hexagonal beta-cuprous thiocyanate | HSE06 | computed min. direct gap: 3.63 eV; vs experiment: CuSCN (rhombohedral beta-CuSCN, R3m): smallest direct gap 3.84 eV (film, UV-vis absorption)
rhombohedral Tm6C2O5 [R-3m, #166] | HSE06 (remark: 4f levels left out) | computed min. direct gap: 1.14 eV
trigonal Ba2IF3 [P-3m1, #164] | HSE06 | computed min. direct gap: 5.94 eV
trigonal calcium chloride iodide [P-3m1, #164] | HSE06 | computed min. direct gap: 5.16 eV
rhombohedral LiTlS2 [R-3m, #166] | r²SCANh | computed min. direct gap: 1.48 eV | computed E_gap with SO coupling: 1.38 eV | mass per unit volume: 5.79 g/cm^3 | E_hull (compound itself excluded from the hull): 106 meV atom⁻¹
KLa2NbO6 [P21/c] | r²SCANh | computed min. direct gap: 5.11 eV | mass per unit volume: 5.45 g/cm^3 | E_hull (compound itself excluded from the hull): 83 meV atom⁻¹
orthorhombic YZrNS2 [Fddd, #70] | r2SCAN | computed min. direct gap: 2.07 eV
SmBi2O4I [P4/mmm] | HSE06 (remark: 4f levels left out) | computed min. direct gap: 2.66 eV
CuZnMnO4 [Imma] | r²SCAN+U | computed min. direct gap: 0.90 eV
orthorhombic Na2PdTe2 [Immm, #71] | HSE06 | computed min. direct gap: 1.39 eV
trigonal Tm2TeS2 [P-3m1, #164] | HSE06 (remark: 4f levels left out) | computed min. direct gap: 2.98 eV
cubic beryllium aluminium oxide [Fd-3m, #227] | HSE06 | computed min. direct gap: 8.64 eV; vs experiment: BeAl2O4 (Pnma): band gap 9.0 eV (single crystal, 300 K, estimate from VUV reflection and luminescence excitation spectra)
monoclinic silver(II) sulphate [C2/c, #15] | HSE06 | computed min. direct gap: 2.24 eV | mass per unit volume: 3.77 g/cm^3
rhombohedral holmium oxide chloride [R-3m, #166] | HSE06 (remark: 4f levels left out) | computed min. direct gap: 6.39 eV
(SF2)(N3S3F3) [P1] | r²SCAN+D4 | computed min. direct gap: 2.56 eV
monoclinic TlLu(PO4)2 [C2/m, #12] | HSE06 | computed min. direct gap: 4.06 eV | mass per unit volume: 5.92 g/cm^3 | E_hull (compound itself excluded from the hull): 35 meV atom⁻¹